Benchmark for chalcopyrite MgSiP2 (I-42d)

Lattice constant c
- calculated, rVV10: 10.37 Å
- calculated, SCAN: 10.19 Å
- calculated, DFT-PBEsol: 10.08 Å
- calculated, rev-vdW-DF2: 10.22 Å
- calculated, r2SCANh: 10.18 Å
- calculated, DFT (LDA): 10.05 Å
- calculated, r2SCAN-L: 10.23 Å
- calculated, DFT-r2SCAN: 10.18 Å
- calculated, PBE0: 10.17 Å
- calculated, revTPSS: 10.08 Å
- calculated, r2SCAN+rVV10: 10.15 Å
- calculated, DFT-HSE06: 10.17 Å
- calculated, DFT-PBE: 10.25 Å
- calculated, BEEF-vdW: 10.3 Å
- expt.: 10.114 Å (chalcopyrite, 298 K)
- expt.: 10.11 Å

Electronic dielectric constant
- calculated, r2SCAN+D3(BJ): 7.715
- calculated, an independent-particle absorption spectrum (r2SCAN, shifted to HSE06's gap), by independent particles: 7.66
- calculated, DFT-r2SCAN: 7.715
- calculated, r2SCAN+D4: 7.714
- calculated, r2SCAN+rVV10 with independent particles and HSE06's gap: 7.69
- calculated, r2SCANh: 7.31
- calculated, r2SCAN+D3(BJ)-ATM: 7.713
- calculated, DFT-PBE: 8.59
- calculated, r2SCAN shifted to the HSE06 gap: 7.66
- calculated, DFT-HSE06: 7.46
- calculated, HSEsol: 7.59
- expt.: 7.423 (single crystal, in the basal plane, ellipsometry)

Lattice constant a
- calculated, DFT (LDA): 5.68 Å
- calculated, revPBE: 5.782 Å
- calculated, PBE+D3: 5.71 Å
- calculated, r2SCAN+D3: 5.699 Å
- calculated, optB88-vdW: 5.725 Å
- calculated, DFT-PBEsol: 5.735 Å
- calculated, PBE0: 5.715 Å
- calculated, DFT-HSE06: 5.711 Å
- calculated, HSE06+D3: 5.666 Å
- calculated, OFR2: 5.697 Å
- calculated, rVV10: 5.732 Å
- calculated, SCAN: 5.701 Å
- calculated, BLYP: 5.768 Å
- calculated, DFT-r2SCAN: 5.713 Å
- expt.: 5.718 Å (chalcopyrite, 298 K)
- expt.: 5.72 Å (chalcopyrite, 298 K)

Volume
- calculated, DFT-r2SCAN: 20.8 Å³/atom
- calculated, PET-OMAD-S (machine-learned potential): 20.71 Å³/atom
- calculated, DFT-PBE: 21.19 Å³/atom
- calculated, rev-vdW-DF2: 20.99 Å³/atom
- calculated, PBE0: 20.77 Å³/atom
- calculated, HSE12: 20.62 Å³/atom
- calculated, rVV10: 21.29 Å³/atom
- calculated, BLYP: 21.93 Å³/atom
- calculated, DFT-HSE06: 20.8 Å³/atom
- calculated, DFT (LDA): 20.31 Å³/atom
- calculated, AM05: 20.79 Å³/atom
- calculated, r2SCAN+D4: 20.57 Å³/atom
- calculated, CHGNet 0.3.0 (machine-learned potential): 21.04 Å³/atom
- calculated, GAM: 20.66 Å³/atom
- expt.: 20.65 Å³/atom (diffraction)

Band gap
- calculated, DFT-PBEsol: 1.15 eV
- calculated, HSE06+D3: 1.85 eV
- calculated, LDA (VWN): 1.22 eV
- calculated, QSGW, on the r2SCAN structure: 2.65 eV
- calculated, GW (G0W0 from PBE): 2.01 eV
- calculated, HSE12: 2.22 eV
- calculated, mBJ: 2.16 eV
- calculated, GLLB-SC, on the r2SCAN structure: 2.48 eV
- calculated, DFT-PBE: 1.37 eV
- calculated, MVS: 1.82 eV
- calculated, PBE0: 2.66 eV
- calculated, GW (G0W0 from HSE06): 2.35 eV
- calculated, MN15: 3.18 eV
- calculated, QSGW: 2.62 eV
- expt.: 2.34 eV (chalcopyrite, UV-vis-NIR transmittance)
- expt.: 2.03 eV (chalcopyrite)

Density
- calculated, HSEsol: 2.32 g/cm³
- calculated, DFT-PBE: 2.244 g/cm³
- calculated, DFT-HSE06: 2.28 g/cm³
- calculated, DFT (LDA): 2.34 g/cm³
- calculated, LAK: 2.26 g/cm³
- calculated, HSE06+D3: 2.37 g/cm³
- calculated, r2SCAN+rVV10: 2.29 g/cm³
- calculated, DFT-r2SCAN: 2.28 g/cm³
- calculated, DFT-PBEsol: 2.292 g/cm³
- calculated, r2SCANh: 2.29 g/cm³
- expt.: 2.29 g/cm³ (chalcopyrite, from lattice constants)